First-principles data

1. SnTi3N (Cmcm, no. 63): r2SCAN volume 15 Å^3/atom
2. PtThSe2 (P3m1): rev-vdW-DF2 volume 26 Å^3/atom
3. Co7Fe9 (Pm-3m, no. 221): r2SCAN volume 11 Å^3/atom
4. Al2PtLi (Fm-3m, no. 225): PBEsol volume 14 Å^3/atom [measured: volume = 13.44 Å³/atom (diffraction)]
5. Ti2MoGe2 (P4/mbm): r2SCAN volume 16 Å^3/atom
6. In2PbK2O6 (Cmcm, no. 63): r2SCAN volume 16 Å^3/atom
7. HfSc (P-6m2, no. 187): r2SCAN volume 23 Å^3/atom
8. Rh5Fe2Ge (Pbam, no. 55): r2SCAN volume 14 Å^3/atom
9. Th2C2Sb (C2/m, no. 12): r2SCAN volume 22 Å^3/atom
10. HoCoAl2 (Cmcm): r2SCAN volume 17 Å^3/atom
11. ordered In0.75Al0.25Sb (P-43m, no. 215): r2SCAN+rVV10 volume 33 Å^3/atom
12. Ni3La4Ge (Pmm2, no. 25): r2SCAN volume 24 Å^3/atom
13. Bi2FeO6 (C2): r2SCAN volume 13 Å^3/atom
14. ZnAg2GeTe4 (I-4, no. 82): r2SCAN volume 31 Å^3/atom
15. Ni4GdSi (Cmmm, no. 65): r2SCAN volume 13 Å^3/atom
16. TaMn3 (Fm-3m): r2SCAN volume 15 Å^3/atom